Computed values

Calculations on Ag2 P2 S7 (space group C2/m) with DFT (r2SCAN) yield a volume of 22.7 Å³ per atom.
Calculations on Al1 Ga1 N1 P1 (space group Pmn21) with rev-vdW-DF2 yield a volume of 15.4 Å³ per atom.
Calculations on MnPd intermetallic (space group P4/mmm) with DFT-PBEsol yield a volume of 14.0 Å³ per atom. In the lab, MnPd (P4/mmm) shows a volume of 14.84 Å³/atom (diffraction).
Calculations on Co4N (space group Pm-3m) (+1% uniaxial strain along [001]) with DFT-PBEsol yield a volume of 9.9 Å³ per atom.
Calculations on CoAgInBi intermetallic (space group Pmn21) (uniaxially strained by -2.25% along [100]) with DFT (LDA) yield a volume of 19.4 Å³ per atom.
With optPBE-vdW, we obtain for Ni2AgCuIn8 intermetallic (space group P422) a volume of 20.9 Å³ per atom.
With DFT (r2SCAN), we obtain for BeZn3Te4 (beryllium zinc telluride) (space group P-4m2) a volume of 27.1 Å³ per atom.
With DFT-PBEsol, we obtain for CaLu2O4 (calcium lutetium oxide) (space group Fd-3m) a volume of 14.8 Å³ per atom. As measured, CaLu2O4 (Pnma) has a volume of 13.29 Å³/atom (diffraction).
Calculations on As1 Ga3 In3 N1 P4 (space group P1) (-1.5% equibiaxial strain in (010)) with PET-OMAD-S+D3(BJ) (machine-learned potential) yield a volume of 20.3 Å³ per atom.
With rVV10, we obtain for SiH3F (space group P21/c) a volume of 12.5 Å³ per atom.
With HSE06+D3, we obtain for O2 Se1 (space group Pmc21) (at 2 GPa) a volume of 13.7 Å³ per atom. In the lab, O2 Se1 (P42/mbc) at ambient pressure shows a volume of 14.65 Å³/atom (173 K, diffraction).
Calculations on Ca5Cd2 intermetallic (space group C2/c) with DFT-PBEsol yield a volume of 33.4 Å³ per atom.
With rev-vdW-DF2, we obtain for HfZr2TaSe8 (hafnium zirconium tantalum selenide) (space group P2/m) (uniaxially strained by +0.8% along [100]) a volume of 24.2 Å³ per atom.
Calculations on Cu1 Po1 (space group F-43m) with DFT-PBEsol yield a volume of 26.9 Å³ per atom.
Calculations on TaS (tantalum sulfide) (space group I41md) with DFT (r2SCAN) yield a volume of 15.4 Å³ per atom.
Calculations on B19 MoPt (uniaxially strained by +0.5% along [100]) with MEAM (force field) yield a volume of 14.8 Å³ per atom.